Computed values

TiGeSi (#43) (uniaxial strain ε = +0.5% along [010]) was studied in DFT (PBEsol), where its atomic volume equals 14.7 Å^3/atom.
Pd2Ni2SiGe3 (Pm) (+3% biaxial strain in the (001) plane, other dimensions held) was studied in DFT (PBEsol), where its density of states within about 0.2 eV of the Fermi energy equals 0.311 states/eV per atom, its strain energy E$_s$ equals 25.58 meV atom⁻¹ and its ⟨σ$_∥$⟩ (tension positive) equals 8.878 GPa.
rock-salt VC (Fm-3m) was studied in AM05, where its atomic volume equals 8.8 Å^3/atom. Experiment gives it a volume of 9.14 Å³/atom (diffraction).
the Co-Pd compound Co$_3$Pd (#187) was studied in DFT (PBE), where its net magnetization equals 1.38 μ_B/atom.
Within PBE+D3, InB$_2$P$_3$ (#146) ((11$\bar{2}$0) biaxial strain, ε = +1%) is found to have a m$_h$* (harmonic average over directions) of 0.356 m_e.
Within r2SCAN+rVV10, the platinum nickel silicide PtNi$_3$Si$_4$ (#6) (lattice fixed to that of PtNi$_3$Ge$_4$) is found to have a calculated band-gap energy of 0.00 eV.
RhIrAl2 (P4/mmm) was studied in PET-OMat-S (machine-learned potential), where its second-order elastic constant C$_{44}$ equals 115.9 GPa, its Poisson's ratio (Voigt–Reuss–Hill average) equals 0.299, its longitudinal sound speed in the polycrystalline material equals 5.630 km/s, its transverse wave speed c$_T$ in a polycrystalline solid equals 3.015 km/s and its Θ$_D$ (elastic) equals 419.9 K.
Within DFT (LDA), CuAu-ordered Ga$_2$SbAs is found to have a second-order elastic constant C$_{44}$ of 46.21 GPa, a Poisson's ratio (Voigt–Reuss–Hill average) of 0.261, a H$_V$ (empirical estimate) of 5.536 GPa, a longitudinal sound speed in the polycrystalline material of 4.501 km/s, a transverse wave speed c$_T$ in a polycrystalline solid of 2.559 km/s and a Θ$_D$ (elastic) of 289.9 K.
Within rVV10, the indium gallium selenide InGa$_3$Se$_4$ (#156) is found to have an atomic volume of 26.8 Å^3/atom.
the Rh-Co compound RhCo (#187) ((0001) biaxial strain, ε = +2%) was studied in MS2, where its density of states within about 0.2 eV of the Fermi energy equals 0.886 states/eV per atom, its mean magnitude of the group velocity on the Fermi surface equals 4.035 10⁵ m/s, its spin polarization ratio near the Fermi energy equals -35.70 % and its maximum atom-resolved spin moment equals 2.088 μB.
B20 CoSi (uniaxial strain ε = +2% along [001]) was studied in DFT (PBEsol), where its softest optical mode frequency at q = 0 (negative if unstable) equals 195.7 cm⁻¹.
the yttrium cobalt boride YCo$_3$B$_2$ (#191) ((0001) biaxial strain, ε = +2%) was studied in DFT (PBE), where its atomic volume equals 11.1 Å^3/atom. As measured, unstrained YCo3B2 (P6/mmm) has a volume of 11.18 Å³/atom (diffraction).